Formula	Symmetry	System	observed	Theory	Remark	Theoretical band-gap energy [eV]
Mo2S3Se	P3m1	-	Mo2S3Se (alloy, P63/mmc): optical gap = 1.79 eV (1 layer, photoluminescence)	GFN1-xTB (tight binding)	doubtful: it relaxed to a cell whose proportions differ from the given one's by over 8%	0.8
In₃AlN₄	Pm, #6	+3% biaxial strain parallel to (001)	-	HSE06@PBE	-	1.1
Ru₂GeSi	P2₁, #4	-	RuSi0.5Ge0.5 (alloy, P213): band gap = 0.2 eV (electrical transport)	DFT (PBEsol)	doubtful: the gap is so narrow that the bands may be crossed or inverted	0.1
Ca3BiCl3	Pm-3m	-	-	WC	-	1.7
SnGeSi₂O₈	Pm, #6	under 5 GPa pressure	-	revPBE+D3(BJ)	-	2.3
WCrSi4	Cmmm	-	-	DFT (PBEsol)	-	0.0
Sr₃Zr₂RuO₉	P4/mmm, #123	-	-	DFT-LDA	-	0.0
SnWO₅	I4mm, #107	-	-	DFT (PBEsol)	-	2.2